Computed values

At the GGA-PBE level, GeO2 in Pna21 shows a density of 3.556 g/cm³, a lattice constant a of 5.235 Å and a lattice constant c of 5.140 Å. In the lab, GeO2 (phase not stated) shows a density of 4.228 g/cm³ (298 K). According to GGA-PBEsol, iron selenide (Fe$_3$Se$_4$) in #12 (ferromagnetic (010) planes stacked antiferromagnetically) has a density of 7.663 g/cm³ and a mean distance to the nearest neighbour of 2.346 Å. In experiments on Fe3Se4 (monoclinic, pseudo NiAs type, C2/m), the density is 6.52 g/cm³ (powder, 293 K, X-ray density from cell, neutron diffraction). At the r²SCAN level, scandium aluminum carbide (ScAl$_3$C$_3$) in #187 shows a density of 2.858 g/cm³, a mean distance to the nearest neighbour of 2.015 Å, a lattice constant a of 3.425 Å, a lattice constant c of 9.262 Å and a mean distance from the Al site to its first shell of neighbours of 2.030 Å. According to GGA-PBE, double perovskite Ba$_2$LiReO$_6$ has a density of 6.780 g/cm³, a mean distance to the nearest neighbour of 2.131 Å and a lattice constant a of 8.205 Å. In the lab, it shows a = 8.121 Å (single crystal, single-crystal diffraction). At the GGA-PBE level, Ni3HgC in Pm-3m shows a density of 11.02 g/cm³, a mean distance to the nearest neighbour of 2.103 Å, a lattice constant a of 3.884 Å and a mean distance from the Ni site to its 2 nearest neighbours of 1.942 Å. At the GGA-PBE level, In2PAs in P-4m2 shows a density of 4.973 g/cm³, a mean distance to the nearest neighbour of 2.615 Å, a lattice constant a of 4.294 Å, a lattice constant c of 6.076 Å and a mean distance from the In site to its 4 nearest neighbours of 2.630 Å. According to GGA-PBEsol, ordered In$_{0.5}$Ga$_{0.5}$N in #156 has a density of 6.576 g/cm³, a mean distance to the nearest neighbour of 1.994 Å, a lattice constant a of 3.356 Å, a lattice constant c of 5.503 Å and a mean distance from the Ga site to its first shell of neighbours of 1.925 Å. At the GGA-PBEsol level, GaAl3N4 in P-43m (-2% biaxial strain in the (001) plane) shows a density of 4.090 g/cm³, a mean distance to the nearest neighbour of 1.890 Å, a shortest distance from Al to its first shell of neighbours of 1.883 Å, a longest distance from Al to its first shell of neighbours of 1.884 Å and a strain normal to the (001) plane of 2.104 %. According to GGA-PBE, willemite-II Si$_3$N$_4$ (under uniaxial strain of -1.5% in the [001] direction) has a density of 3.427 g/cm³, a mean distance to the nearest neighbour of 1.753 Å, a shortest distance from N to its first shell of neighbours of 1.752 Å, a longest distance from N to its first shell of neighbours of 1.756 Å and a mean transverse strain of 0.507 %. In the lab, unstrained Si3N4 (phase not stated) shows a density of 3.2 g/cm³. At the PBE+D3(BJ) level, TiSSe in #164 shows a density of 4.589 g/cm³, a mean distance to the nearest neighbour of 2.476 Å, a lattice constant a of 3.412 Å, a lattice constant c of 11.40 Å and a mean distance from the Ti site to its 6 nearest neighbours of 2.476 Å. According to GGA-PBEsol, indium gallium antimonide (In$_2$GaSb$_3$) in #119 has a density of 5.645 g/cm³, a mean distance to the nearest neighbour of 2.746 Å, a lattice constant a of 4.518 Å, a lattice constant c of 19.16 Å and a mean distance from the Sb site to its 4 nearest neighbours of 2.767 Å. According to PBE+D3(BJ), tantalum platinum sulfide (TaPtS$_4$) in #10 has a density of 7.316 g/cm³, a mean distance to the nearest neighbour of 2.425 Å, a lattice constant a of 5.487 Å, a lattice constant b of 3.495 Å, a lattice constant c of 5.970 Å and a β of the conventional cell of 90.47 °. At the GGA-PBEsol level, YNi$_3$ intermetallic in #221 shows a density of 8.059 g/cm³, a mean distance to the nearest neighbour of 2.683 Å, a lattice constant a of 3.794 Å and a mean distance from the Ni site to its 12 nearest neighbours of 2.683 Å. At the GGA-PBEsol level, potassium tin oxide (K$_2$SnO$_2$) in #71 shows a density of 3.765 g/cm³, a mean distance to the nearest neighbour of 2.423 Å, a lattice constant a of 3.431 Å, a lattice constant b of 5.300 Å, a lattice constant c of 11.10 Å and a mean distance from the Sn site to its 4 nearest neighbours of 2.233 Å. At the GGA-PBEsol level, C15 CaIr2 in Fd-3m shows a density of 13.41 g/cm³, a mean distance to the nearest neighbour of 2.801 Å, a lattice constant a of 7.491 Å and a mean distance from the Ir site to its 6 nearest neighbours of 2.649 Å. Experimentally, it has a = 7.545 Å (powder). At the GGA-PBE level, TaNb$_2$WCo$_8$ intermetallic in #160 (ferromagnetic (11$\bar{2}$0) planes stacked antiferromagnetically) shows a density of 11.32 g/cm³ and a mean distance to the nearest neighbour of 2.483 Å. At the GGA-PBEsol level, GeTaCSn in P3m1 shows a density of 8.911 g/cm³, a mean distance to the nearest neighbour of 2.264 Å, a lattice constant a of 3.310 Å, a lattice constant c of 15.10 Å and a mean distance from the Ta site to its first shell of neighbours of 2.526 Å. At the GGA-PBE level, C15 CaNi2 in Fd-3m (-1.2% biaxial strain in the (001) plane) shows a density of 5.670 g/cm³, a mean distance to the nearest neighbour of 2.662 Å, a shortest distance from Ni to its first shell of neighbours of 2.515 Å, a longest distance from Ni to its first shell of neighbours of 2.546 Å and a strain normal to the (001) plane of 1.198 %. According to r²SCAN, ordered Sn$_{0.5}$Ge$_{0.5}$O$_2$ in #150 has a density of 3.448 g/cm³, a mean distance to the nearest neighbour of 1.815 Å, a lattice constant a of 5.367 Å, a lattice constant c of 9.860 Å and a mean distance from the Ge site to its 4 nearest neighbours of 1.742 Å. At the PBE+D3(BJ) level, AsPS$_3$ in #12 shows a density of 3.450 g/cm³, a mean distance to the nearest neighbour of 2.283 Å, a lattice constant a of 13.00 Å, a lattice constant b of 3.466 Å, a lattice constant c of 8.666 Å and a β of the conventional cell of 95.00 °. At the GGA-PBEsol level, sodium aluminum hydride (NaAlH$_4$) in #137 shows a density of 1.185 g/cm³, a mean distance to the nearest neighbour of 1.776 Å, a lattice constant c of 6.112 Å and a mean distance from the Al site to its 4 nearest neighbours of 1.636 Å. In the lab, NaAlH4 (tetragonal, I41/a) shows a density of 1.28 g/cm³. According to GGA-PBE, CaCuOSe in Cmcm has a density of 4.927 g/cm³, a mean distance to the nearest neighbour of 2.233 Å, a lattice constant a of 3.409 Å, a lattice constant b of 13.61 Å, a lattice constant c of 5.770 Å and a mean distance from the Se site to its 2 nearest neighbours of 2.331 Å. According to GGA-PBEsol, Pb4SSe3 in Pmmm has a density of 8.213 g/cm³, a mean distance to the nearest neighbour of 3.008 Å, a lattice constant a of 4.279 Å, a lattice constant b of 6.058 Å, a lattice constant c of 8.563 Å and a mean distance from the Pb site to its 6 nearest neighbours of 3.028 Å. According to GGA-PBEsol, B3 MgO has a density of 2.801 g/cm³, a mean distance to the nearest neighbour of 1.980 Å, a lattice constant a of 4.572 Å and a mean distance from the Mg site to its 4 nearest neighbours of 1.980 Å. Experimentally, MgO (phase not stated) has a density of 3.5995 g/cm³ (single crystal, 73 K). At the r²SCAN level, ordered In$_{0.25}$Al$_{0.75}$As$_{0.25}$P$_{0.75}$ in #8 shows a density of 3.390 g/cm³, a mean distance to the nearest neighbour of 2.394 Å, a lattice constant a of 13.20 Å, a lattice constant b of 3.976 Å, a lattice constant c of 6.889 Å and a β of the conventional cell of 100.0 °. At the GGA-PBEsol level, magnesium zinc selenide (MgZn$_5$Se$_6$) in #25 shows a density of 4.963 g/cm³, a mean distance to the nearest neighbour of 2.451 Å, a lattice constant a of 4.019 Å, a lattice constant b of 12.09 Å, a lattice constant c of 5.683 Å and a mean distance from the Se site to its 4 nearest neighbours of 2.464 Å. According to r²SCAN, calcium copper phosphide (CaCu$_2$P$_2$) in #139 has a density of 4.898 g/cm³, a mean distance to the nearest neighbour of 2.482 Å, a lattice constant a of 4.000 Å, a lattice constant c of 9.707 Å and a mean distance from the Cu site to its 4 nearest neighbours of 2.372 Å. According to GGA-PBE, Cu3F2Br4 in I4/mmm has a density of 4.319 g/cm³, a mean distance to the nearest neighbour of 2.196 Å, a lattice constant a of 7.376 Å and a mean distance from the Cu site to its first shell of neighbours of 2.170 Å. At the GGA-PBE level, Ba in Im-3m shows a density of 3.592 g/cm³, a mean distance to the nearest neighbour of 4.353 Å, a lattice constant a of 5.026 Å and a mean distance from the Ba site to its 8 nearest neighbours of 4.353 Å. Experimentally, it has a density of 3.62 g/cm³ (cubic) and a = 5.015 Å (bcc). According to r²SCAN, cadmium indium gallium telluride (CdInGaTe$_4$) in #16 has a density of 5.539 g/cm³, a mean distance to the nearest neighbour of 2.705 Å, a lattice constant a of 6.024 Å, a lattice constant b of 6.268 Å, a lattice constant c of 6.410 Å and a mean distance from the Te site to its 3 nearest neighbours of 2.771 Å. At the GGA-PBEsol level, yttrium gallium nitride (YGaN$_2$) in #166 shows a density of 6.561 g/cm³, a mean distance to the nearest neighbour of 2.249 Å, a lattice constant a of 3.277 Å, a lattice constant c of 15.24 Å and a mean distance from the Ga site to its 6 nearest neighbours of 2.217 Å. At the GGA-PBEsol level, MnFePtNi intermetallic in #156 (remark: doubtful) shows a density of 12.80 g/cm³, a mean distance to the nearest neighbour of 2.439 Å, a lattice constant a of 2.592 Å, a lattice constant c of 8.130 Å and a mean distance from the Pt site to its 12 nearest neighbours of 2.623 Å.